Within PBEsol, ScNi5 (F-43m) (biaxial ε_∥ = +0.8%, (111) plane) is found to have an atomic volume of 12.0 Å3/atom. When unstrained ScNi5 (P6/mmm) is measured, the volume is 12.34 Å³/atom (diffraction).